Formula	Symmetry	System	experimental value	Theory	Remark	Result
cubic HfOS	P2$_1$3, cubic	(001) facet, 5.6 Å slab	-	PBE0@PBE	-	ionization energy 6.7 eV
3C-SiC	-	(110) facet, H-terminated 7.7 Å slab	bulk SiC (3C, F-43m): band gap 2.39 eV (298 K)	DFT-PBE	-	calculated electronic band gap 2.1 eV
monoclinic Ni$_2$Cu$_3$	C2/m, monoclinic	(001) facet, 4.0 Å slab	-	DFT-PBEsol	-	work function φ 4.7 eV
orthorhombic BaZnF$_4$	Cmc2$_1$, orthorhombic	-	-	RPBE	-	calculated smallest direct gap 5.408 eV
In	Cmce	-	In (I4/mmm): band gap 0 eV (a metal, no gap)	DFT-PBEsol	-	calculated electronic band gap 0.0 eV
rhombohedral Ti$_2$PbBiO$_6$	R3, rhombohedral	isolated sheet, 1 ML	-	rVV10	-	average nearest-neighbour interatomic distance 2.032 Å; out-of-plane distance between the outermost atoms 4.558 Å; a 5.190 Å
chalcopyrite ZnSnP2	I-42d	(110) surface, 6.0 Å film	ZnSnP2 (I-42d): ionisation energy 5.2 eV	PBE0@PBE	-	ionization energy 6.0 eV
SrCuSb	P63/mmc	-	-	PET-OMAD-S (machine-learned potential)	-	ΔE$_f$ -0.7 eV atom⁻¹
rhombohedral PbSi$_3$C$_3$Sn	R3m, rhombohedral	isolated sheet, number of layers: 2	-	rev-vdW-DF2	-	DOS near E$_F$ (about ±0.2 eV) 0.230 states/eV per atom
PbMg2S3O12	P63/m	-	-	DFT (LDA)	-	conduction-band effective mass 1.64 m_e
rhombohedral ScZnInO$_4$	R3m, rhombohedral	tin on the indium site, 1 in every 4 substituted	-	PET-OMat-S+D3(BJ) (machine-learned potential)	-	substitution energy 0.5 eV
rhombohedral Al$_4$PAs$_3$	R3m, rhombohedral	selenium on the phosphorus site, 1 in every 4 substituted	-	SCAN	doubtful	total magnetization of the cell 0.335 μ_B; maximum spin magnetic moment on a single atom 0.013 μ_B
HfSSe	-	neutral S-on-Se antisite in a sheet, under +2.4% of biaxial strain in its plane, 36-atom cell	-	HSE03	-	calculated largest spacing between adjacent energy levels near the Fermi level 1.674 eV; calculated gap between the highest occupied and lowest unoccupied levels 1.674 eV
orthorhombic RbKAg$_8$Te$_3$Se$_3$	Pmm2, orthorhombic	-	-	DFT-PBEsol	-	Rb–neighbour distance averaged over the 4 closest atoms 3.478 Å
trigonal InAl$_2$N$_3$	P3m1, trigonal	(11-20) facet, 8.1 Å slab	-	DFT (LDA)	doubtful: it includes the strain energy of another functional's geometry	surface energy γ 1.9 J m-2
AuCu3-type YIn$_3$	-	(111) facet, 5.3 Å slab	-	DFT-PBEsol	-	average nearest-neighbour interatomic distance 3.005 Å; z$_{max}$ − z$_{min}$ of the slab's atomic positions 2.860 Å; minimum atomic pair distance r$_{min}$ 2.981 Å